Computed values

GdNO$_5$H$_2$ (space group P2$_1$, #4) by revPBE (remark: it relaxed far from the starting structure) => calculated least direct gap 3.03 eV
diamond cubic Si (space group Fd$\bar{3}$m, #227), geometry optimized with r2SCAN by G₀W₀@PBE => calculated least direct gap 3.27 eV; vs experiment: smallest direct gap 3.4 eV (298 K, at Γ)
KAsSe$_2$ (space group Cc, #9), after r2SCAN+rVV10 structural relaxation by r²SCANh => calculated least direct gap 2.42 eV
LuPrSe$_3$ (space group Cmcm, #63), after r2SCAN+rVV10 structural relaxation by CAM-B3LYP (remark: 4f levels left out) => calculated least direct gap 4.23 eV
CdSb (space group Pbca, #61) by PBE0 => calculated least direct gap 1.34 eV
Cr$_2$CoO$_4$ spinel by MS2 => calculated least direct gap 2.08 eV; vs experiment: band gap 2.5 eV (single crystal, 10 K, optical conductivity onset from reflectivity)
Y3Sc2Al3O12 (space group Ia-3d) by BLYP => calculated least direct gap 4.34 eV; vs experiment: band gap 6.0 eV (garnet, 298 K)
HgYCsSe$_3$ (space group Cmcm, #63), after r2SCAN+rVV10 structural relaxation by evGW0 => calculated least direct gap 2.97 eV; vs experiment: band gap 2.54 eV (orthorhombic, single crystal, (001) face, measured on (001) crystal face)
RbH2PO4 (space group I-42d) by revPBE => calculated least direct gap 5.40 eV
α-Bi2O3 (space group P21/c) by HSE06+D3 => calculated least direct gap 3.55 eV; vs experiment: Bi2O3 (β, tetragonal, P-421c): band gap 2.58 eV
cubic Rb$_2$TeBr$_6$, after r2SCAN+rVV10 structural relaxation by GLLB-SC => calculated least direct gap 3.28 eV
demicheleite-(I) (BiSI), after r2SCAN+rVV10 structural relaxation by evGW0 => calculated least direct gap 2.80 eV; vs experiment: smallest direct gap 1.63 eV (room-temperature photoluminescence peak)
3R-ZrCl2 (space group R3m) by HSEsol => calculated least direct gap 2.19 eV
chalcopyrite LiInTe2 (space group I-42d), on the r2SCAN+rVV10 structure by HSE06 with spin-orbit coupling => calculated least direct gap 2.02 eV; vs experiment: band gap 1.46 eV (chalcopyrite)
SnGaKSe$_4$ (space group I222, #23) by r²SCANh => calculated least direct gap 2.75 eV; vs experiment: SnGaKSe4 (γ, cubic, Pa-3): band gap 2.1 eV
Sb$_5$O$_7$I (space group P2$_1$/c, #14) by BLYP (remark: it relaxed far from the starting structure) => calculated least direct gap 2.49 eV; vs experiment: optical gap 3.3 eV (2MC, single crystal, 298 K, optical absorption edge)